Simulation summary

Sn3Ge5 [P-43m] was studied in SCAN, where its density of states within about 0.2 eV of the Fermi level equals 0.069 states/eV per atom.
Sn2CuNiCo [P3m1] (+1% biaxial strain in the (11-20) plane) was studied in CHGNet 0.3.0 (machine-learned potential) (remark: without LO-TO splitting), where its highest zone-center phonon equals 205 cm⁻¹.
Within r2SCAN, Cd4S3Se [I4/mmm] (remark: without LO-TO splitting) is found to have a highest zone-center phonon of 250 cm⁻¹.
AuPt5 [P4/mmm] was studied in LDA+SOC (remark: doubtful: it includes the strain energy of another functional's geometry), where its formation energy equals 0.03 eV per atom.
Ta2AlLaO8 [Cmmm] was studied in mBEEF, where its computed smallest direct gap equals 3.130 eV.
Within r2SCAN+D3(BJ), GaPt2Hf2Sb [I-42d] is found to have a formation energy of -1.07 eV per atom.
Within Hartree-Fock, KLa2NbO6 [C2/m] is found to have a lowest optical phonon at the zone centre (negative if imaginary) of 91.19 cm⁻¹.
AuPdPt10 [C2/m] was studied in PBEsol, where its density equals 20.61 g/cm³, its mean distance to the nearest neighbour equals 2.757 Å, its lattice constant a equals 7.861 Å, its lattice constant b equals 7.814 Å, its lattice constant c equals 6.230 Å and its β of the conventional cell equals 108.3 °.
Within PET-OMat-S (machine-learned potential), ZrTaV4 [F-43m] (remark: without LO-TO splitting) is found to have a highest zone-center phonon of 305 cm⁻¹.
Within r2SCAN+D3(BJ)-ATM, MoGaO4F [P4/nmm] is found to have a formation energy of -2.23 eV per atom.
LiRhS2 [R-3m] was studied in PBEsol, where its elastic Debye temperature equals 352.5 K.
PtSrO3 [Cmcm] was studied in HSE06 (remark: doubtful), where its electron effective mass equals 1.08 electron masses.
Within PBEsol, GaIn3N2As2 [Amm2] (remark: without LO-TO splitting) is found to have a highest zone-center phonon of 454 cm⁻¹.
Within HISS, SrZnF4 [I41/a] is found to have a volume of 14.5 Å³ per atom. Experimentally, it has a volume of 14.42 Å³/atom (diffraction).
Within mBEEF, Sr2MgS3 [P-3m1] is found to have a formation energy of -2.07 eV per atom.
Within HISS, δ-tungsten mononitride is found to have a lowest optical phonon at the zone centre (negative if imaginary) of 508.7 cm⁻¹.
Ru2VZr [P4/mmm] was studied in HSE12s, where its density of states within about 0.2 eV of the Fermi level equals 0.422 states/eV per atom, its spin polarisation near the Fermi level equals 61.15 % and its largest spin moment on one atom equals 2.033 μB.
Within PBEsol, PbMgLi2Se4 [I-4] (remark: doubtful) is found to have a mean electronic relative permittivity of 7.140 and a long-wavelength refractive index (mean over directions) of 2.672.
vacancy-ordered double perovskite caesium hafnium chloride was studied in PET-OMat-S (machine-learned potential) (remark: without LO-TO splitting), where its highest zone-center phonon equals 315 cm⁻¹.
Within HSE06, Al3In2P5 [I-4m2] (at 1 GPa) is found to have a volume of 22.2 Å³ per atom.
Within SevenNet-0 (machine-learned potential), CuSc2O [R3m] (-3% biaxial strain in the (0001) plane) is found to have a lowest optical phonon at the zone centre (negative if imaginary) of 113.2 cm⁻¹.
HfZrAl4 [F-43m] was studied in SCAN, where its density of states within about 0.2 eV of the Fermi level equals 0.323 states/eV per atom.
Within PBEsol, AlZrSc2C [P4/mmm] is found to have a volume of 17.8 Å³ per atom.
BaAg2Sn3 [P6/mmm] was studied in MS-PBEl, where its density of states within about 0.2 eV of the Fermi level equals 0.423 states/eV per atom.